Calculated properties

[GGA-PBEsol] Rb2Sb2STe2Se (P1): average volume per atom = 37.2 Å³ per atom
[DFT-LDA] iridium gallium germanide Ir4Ga3Ge (P4/mmm, no. 123): average volume per atom = 13.8 Å³ per atom
[PET-OMat-S (machine-learned potential)] rhombohedral KNbO3 (R3m), -1% biaxial strain in the (11-20) plane: average volume per atom = 13.5 Å³ per atom [measured: unstrained KNbO3 (P4mm): volume = 12.98 Å³/atom (diffraction)]
[r²SCAN] ordered ZnSn0.5Si0.5As2 (I-42m, no. 121), under 0.5 GPa pressure: average volume per atom = 23.1 Å³ per atom
[r²SCAN] lithium zirconium iridium silicide LiZrIrSi (F-43m, no. 216): average volume per atom = 14.8 Å³ per atom
[HSE] Be5MgS2Te4 (P3m1, no. 156): average volume per atom = 21.1 Å³ per atom
[GGA-PBEsol] strontium titanium trioxide (R-3c, no. 167): average volume per atom = 11.8 Å³ per atom [measured: SrTiO3 (Pm-3m): volume = 11.91 Å³/atom (diffraction)]
[MACE-MPA-0+D3(BJ) (machine-learned potential)] SnGe2As3 (Cm): average volume per atom = 24.8 Å³ per atom